r2SCAN gives RaSrLuTaO6 (space group R3) a mass per unit volume of 8.72 g/cc, a signed distance to the hull of all other phases (positive above) of 27 meV atom⁻¹ and a cohesive energy of the solid of 6.68 eV atom⁻¹.
r2SCAN gives UAsN (space group P4/nmm) a volume per atom of 18.5 A^3/atom.
r2SCAN+rVV10 gives CoO(OH) (cobalt oxyhydroxide) (space group Pna21) a volume per atom of 6.8 A^3/atom. In experiments on CoO(OH) (P63/mmc), the volume is 7.77 Å³/atom (diffraction).
r2SCAN+rVV10 gives Pb2IBrF2 (space group P4mm) a magnetization M of 0.00 μB per atom.
r2SCAN+U gives NiV2O6 (nickel metavanadate) (space group C2/c) a volume increase of the Li-filled structure relative to the unfilled host of -2.1 %, a mean lithium intercalation potential of 2.83 V, an average binding energy of interstitial Li of 2.83 eV atom⁻¹, an energy above the convex hull of competing phases when fully loaded with lithium of 51 meV atom⁻¹ and a V_avg for Li intercalation of 2.83 V.
r2SCAN predicts that CdZnTe2 (space group I-42d) has a ΔE_f of -0.56 eV atom⁻¹.
r2SCAN gives ThMnRhP2 (space group P42/mmc) a mass per unit volume of 8.78 g/cc, a signed distance to the hull of all other phases (positive above) of 81 meV atom⁻¹, a cohesive energy of the solid of 5.34 eV atom⁻¹ and a Fermi-level density of states of 0.53 per eV per atom.
rev-vdW-DF2 predicts that PbSb2Te4 (space group R-3m) has a magnetization M of 0.00 μB per atom.
r2SCAN+U predicts that cobalt orthoborate kotoite has a spin polarisation of the current along its most favourable direction of 0.0 %, a maximal altermagnetic spin-splitting energy of 0.00 eV and a mean altermagnetic spin-splitting energy ⟨ΔE⟩ of 0.000 eV.
r2SCAN+rVV10 gives Ba2PCl (space group R-3m) a mass per unit volume of 4.07 g/cc and a cohesive energy of the solid of 4.32 eV atom⁻¹. In the lab, it shows a density of 4.01 g/cm³ (anti-α-NaFeO2 type).
r2SCAN predicts that Ca2CN (space group P-1) has a ΔE_f of -0.65 eV atom⁻¹.
r2SCAN gives RbAgSe (space group P63/mmc) a mass per unit volume of 5.07 g/cc and a cohesive energy of the solid of 2.86 eV atom⁻¹.